2H-SnS2 (P-3m1), +1.8% shear strain between [1-100] and [0001] by GW (G0W0@PBE) => calculated band gap 1.95 eV [expt.: unstrained SnS2 (berndtite, P-3m1): band gap 2.1 eV]
LiZnPO$_{4}$ (I$\bar{4}$) by GW (G0W0@PBE) => calculated minimum vertical band gap 8.001 eV
HgCd$_{7}$S$_{6}$Se$_{2}$ (Cm) by Stillinger-Weber (force field) => lowest optical-branch frequency at the BZ center (negative for an imaginary mode) 53.28 cm^-1
ordered AlP$_{0.4}$As$_{0.6}$ (R3m) by LDA => formation energy per atom -0.52 eV per atom
titanium tin selenide (TiSnSe$_{4}$) (Imma), -0.75% isotropic strain within the (001) plane by PBEsol => DOS within ~0.4 eV of E$_{F}$ 0.365 states/eV per atom, strain energy per atom 0.776 meV per atom, direction-averaged in-plane stress σ$_{ip}$ (positive for tension) -0.563 GPa
AlIn5P6 (Cm), on the lattice of AlGa5P6 by PBE => calculated minimum vertical band gap 1.738 eV
platinum germanide (PtGe) (P6$_{3}$/mmc) by PBE => calculated band gap 0.00 eV [expt.: PtGe (Pnma): band gap 0 eV (a metal, no gap)]
BiScO3 (R3c), -1.5% biaxial strain in the (0001) plane by PBEsol => V/N 13.2 Å³/atom [expt.: unstrained BiScO3 (C2): volume 13.73 Å³/atom (diffraction)]